Simulation summary

Within PBEsol+D3, LiS [P-62m] (remark: doubtful: it includes the strain energy of another functional's geometry) is found to have a formation enthalpy of -1.0 eV atom⁻¹.

Within DFT (LDA), Pt3Se5Te3Zr [P3m1] (remark: doubtful: it includes the strain energy of another functional's geometry) is found to have a formation enthalpy of -0.6 eV atom⁻¹.

Within DFT-PBE, Ga8GeNi13 [C2/m] is found to have a formation enthalpy of -0.4 eV atom⁻¹.

CoNiGeSi [P21] was studied in DFT-PBEsol, where its formation enthalpy equals -0.4 eV atom⁻¹.

ordered Sc2IrIn0.5Al0.5 [Pmmm] was studied in DFT-PBEsol (remark: doubtful: it includes the strain energy of another functional's geometry), where its formation enthalpy equals -0.7 eV atom⁻¹.

Within DFT (LDA), NbTi3C4 [R-3m] is found to have a formation enthalpy of -0.9 eV atom⁻¹.

Within MACE-MPA-0 (machine-learned potential), Cr2Ta [Fd-3m] is found to have a formation enthalpy of -0.1 eV atom⁻¹. As measured, it has a formation enthalpy of -0.0932 eV per atom (at 298 K, from earlier thermochemical measurements).

Within DFT-PBE, CHf2N2V [P3m1] is found to have a formation enthalpy of -1.3 eV atom⁻¹.